Rb2MoO4 [C2/m], +2.25% uniaxial strain along [100], other dimensions held by PBEsol0 => calculated smallest direct gap 6.770 eV
NaBaZrBiO6 [F-43m], +1% biaxial strain in the (001) plane by PBEsol => energy relative to the unstrained cell 2.640 meV/atom, mean in-plane stress, positive in tension 3.196 GPa
NiCoRuAl3 [P4mm] by PET-OMat-S (machine-learned potential) => volume 12 Å³ per atom
SnGe2Si2 [R3m] by PET-OMat-S (machine-learned potential) => formation energy 0.1 eV per atom
Ti3Al3C5 [P63/mmc], on the lattice of Hf3Al3C5 by r2SCAN => density of states within about 0.4 eV of the Fermi level 0.143 states/eV per atom
HfZrTi2N4 [Cmmm], +1.5% biaxial strain in the (001) plane by PBE => density of states within about 0.2 eV of the Fermi level 0.453 states/eV per atom, energy relative to the unstrained cell 7.707 meV/atom, mean in-plane stress, positive in tension 7.524 GPa
HfZrO4 (hafnium zirconate) [P-4m2], +6.75% shear strain between [001] and [110] by optB88-vdW => calculated smallest direct gap 4.452 eV
Ca2AlTaO6 [P4/mmm] by MACE-MPA-0 (machine-learned potential) => shear modulus (Hill average) 97.10 GPa, Young's modulus (Hill average) 247.0 GPa, elastic constant C11 369.2 GPa, elastic constant C12 98.43 GPa, elastic constant C13 102.9 GPa, elastic constant C33 286.1 GPa
SrAl2Ge2 [P-3m1] by PET-MAD-S 1.6 (machine-learned potential) => volume 23 Å³ per atom
SnSi5C6 [P3m1], +1.5% biaxial strain in the (10-10) plane, other dimensions held by r2SCAN => calculated band gap 1.1 eV
HgZn2SeTe2 [P3m1] by PBEsol (remark: doubtful: the gap is so narrow that the bands may be crossed or inverted) => calculated smallest direct gap 0.069 eV
orthorhombic zinc germanium dinitride [Pna2_1] by PBEsol => lattice constant a 5.444 Å, lattice constant b 6.409 Å, lattice constant c 5.187 Å, density 6.094 g/cm³, mean distance to the nearest neighbour 1.899 Å, shortest distance from N to its first shell of neighbours 1.857 Å [experiment: a = 5.467, b = 6.446, c = 5.191 Å (powder XRD, on the paper's own axes)]
NiAl3 [P-6m2] by PBEsol => density 4.087 g/cm³, mean distance to the nearest neighbour 2.538 Å, lattice constant a 2.812 Å, lattice constant c 8.286 Å, mean distance from the Ni site to its 6 nearest neighbours 2.447 Å [experiment: NiAl3 (Pnma): density 3.957 g/cm³ (X-ray)]
Ta3VO10 [Amm2] by PBEsol => calculated smallest direct gap 2.024 eV
MoAs (molybdenum monoarsenide) [I4_1md], on the lattice of NbAs by MACE-MPA-0 (machine-learned potential) => bulk modulus 80 GPa
CaSe3 [Pmm2] by SevenNet-0 (machine-learned potential) (remark: without LO-TO splitting) => highest zone-center phonon frequency 223 cm⁻¹